Simulation summary

## Hg2IP (R3m), uniaxially strained by -2.4% along [11-20]
PBE+D3(BJ) results
mean lateral strain ε_lat: 0.850 %

## Ag2ReMoO6 (silver rhenium molybdenum oxide) (R-3)
PBE+U results
DOS within ~0.2 eV of E_F: 0.286 states/eV per atom

## lead titanium oxide (Amm2), +1% (001) biaxial strain
DFT-PBE results
unit cell dimension a: 3.947 Å
unit cell dimension b: 5.749 Å
c-axis length: 5.809 Å
ρ_calc: 7.636 g/cm³
⟨d_NN⟩: 1.986 Å
shortest center-to-vertex distance in the Ti coordination polyhedron: 1.833 Å
experiment: unstrained PbTiO3 (P4mm): density 7.78 g/cm³ (ceramic)

## Fe-Co-Mn compound FeCoMn2 (F-43m)
DFT-PBE results
enthalpy of formation: 0.07 eV per atom

## Ru-Cu-Al compound Ru3Cu3Al2 (R-3m)
DFT (r2SCAN) results
enthalpy of formation: -0.12 eV per atom

## cobalt metal (Fm-3m)
DFT-PBEsol results
magnetization M: 1.58 μ_B/atom
experiment: saturation moment per atom 1.7 μB (fcc, approximate value)

## KYTi2O6 (potassium yttrium titanium oxide) (Amm2)
MACE-MPA-0+D3(BJ) (machine-learned potential) results
enthalpy of formation: -3.21 eV per atom

## Mn-Fe-Co compound MnFe6Co (I4/mmm)
PET-OMat-S (machine-learned potential) results
mean atomic volume: 11.4 Å^3/atom

## S3SeTaW (P3m1)
DFT (LDA) results
remark: doubtful: it includes the strain energy of another functional's geometry
enthalpy of formation: -1.02 eV per atom

## germanium-II
DFT-PBE results
S-wave velocity of the polycrystalline material: 2.349 km/s
Debye temperature from elastic constants: 288.2 K
experiment: Ge (Fd-3m): transverse speed of sound 3.18 km/s (298 K, quasi-isotropic); Ge (diamond, Fd-3m): Debye temperature 370 K

## ordered Mg0.5Zn0.5O (P3m1), uniaxially strained by +0.75% along [0001]
rigid-ion Morse (force field) results
mean atomic volume: 11.9 Å^3/atom

## ordered Cd0.5Hg0.5Se0.25Te0.75 (Cm)
PET-MAD-S 1.6+D3(BJ) (machine-learned potential) results
wavenumber of the lowest-lying optical phonon at the Brillouin zone centre (negative if imaginary): 13.71 cm⁻¹

## LuYTa2O8 (P2)
DFT-PBEsol results
computed VBM–CBM gap: 3.98 eV

## LaGdCuO4 (lanthanum gadolinium copper oxide) (I4mm), +0.75% (001) biaxial strain
DFT-PBE results
max. atomic spin moment m_s: 6.768 μ_B
E_strain: 1.479 meV atom⁻¹
mean in-plane stress σ_∥ (positive = tensile): 2.523 GPa

## Au-Cd-Sn compound AuCdSn2 (P-6m2)
SevenNet-l3i5 (machine-learned potential) results
remark: without LO-TO splitting
highest Γ-point phonon frequency: 117 cm⁻¹

## W2Mo2S7Se (P3m1), -1% biaxial strain in the (0001) plane
GFN1-xTB (tight binding) results
mean atomic volume: 17.2 Å^3/atom

## CsCl-type ruthenium monosilicide
PET-OMat-S (machine-learned potential) results
remark: without LO-TO splitting
highest Γ-point phonon frequency: 231 cm⁻¹

## Sn2SeTe (R-3m)
GW (G0W0 from PBE) results
remark: doubtful: the step to a band edge, which was taken from another method's bands, may not hold here
computed VBM–CBM gap: 0.00 eV

## alpha-cuprous aluminum chloride
PET-OMat-S (machine-learned potential) results
wavenumber of the lowest-lying optical phonon at the Brillouin zone centre (negative if imaginary): 50.82 cm⁻¹

## Nb-W-Ir compound NbWIr6 (P-6m2), uniaxially strained by +2% along [0001]
rSCAN results
DOS within ~0.2 eV of E_F: 0.460 states/eV per atom

## molybdenum(IV) telluride, two-dimensional (2D) nanosheet, uniaxial strain of +4.8% parallel to the shortest primitive vector, no Poisson relaxation
DFT-PBEsol results
⟨d_NN⟩: 2.697 Å
vertical distance between the top and bottom atoms: 3.541 Å
shortest center-to-vertex distance in the Mo coordination polyhedron: 2.697 Å
longest Mo–neighbour distance in the first coordination sphere: 2.726 Å

## demicheleite-(Br) (BiSBr) (Pnma)
PBE+D3(BJ) results
wavenumber of the lowest-lying optical phonon at the Brillouin zone centre (negative if imaginary): 27.27 cm⁻¹
mean high-frequency relative permittivity: 8.689
long-wavelength index of refraction (isotropic average): 2.948

## H2PbCo2As2O10 (C2/m)
PET-OMat-S (machine-learned potential) results
compression modulus: 75 GPa

## La2PbHfO6 (lanthanum lead hafnium oxide) (R-3)
r2SCAN+rVV10 results
remark: without LO-TO splitting
highest Γ-point phonon frequency: 668 cm⁻¹

## willemite-II Si3N4 (I-43d), +3.38% shear strain between [001] and [110]
DFT-PBEsol results
mean high-frequency relative permittivity: 4.773
long-wavelength index of refraction (isotropic average): 2.185
experiment: unstrained Si3N4 (P63/m): electronic permittivity 4; unstrained Si3N4 (amorphous): refractive index 2.05 (298 K)

## SrCa2F6 (I4/mmm), +2% biaxial strain in the (001) plane, other dimensions held
DFT-PBE results
⟨d_NN⟩: 2.454 Å
shortest center-to-vertex distance in the F coordination polyhedron: 2.443 Å
longest F–neighbour distance in the first coordination sphere: 3.000 Å

## Al2InGaS6 (R3)
DFT-PBE results
ρ_calc: 3.762 g/cm³
⟨d_NN⟩: 2.425 Å
unit cell dimension a: 6.252 Å
c-axis length: 16.86 Å
average S-site bond length (first coordination sphere): 2.474 Å

## W-Pt-Ni compound W2PtNi (Pmmm)
DFT-PBE results
longest Ni–neighbour distance in the first coordination sphere: 2.729 Å

## wurtzite InSb (P63mc)
DFT-PBE results
mean atomic volume: 36.4 Å^3/atom
experiment: InSb (F-43m): volume 33.85 Å³/atom (diffraction)

## Ag-In-Sn compound AgIn2Sn2 (I4mm), -2.25% biaxial strain in (001), no Poisson relaxation
DFT (r2SCAN) results
remark: doubtful: this method may have relaxed the cell to another structure than the given one
DOS within ~0.2 eV of E_F: 0.416 states/eV per atom
E_strain: 8.825 meV atom⁻¹
mean in-plane stress σ_∥ (positive = tensile): -2.579 GPa

## Ca-Cu compound Ca3Cu8 (Im-3m)
MACE-MPA-0 (machine-learned potential) results
compression modulus: 62 GPa

## InBN2 (P3m1)
DFT (LDA) results
conduction-band effective mass: 0.21 m₀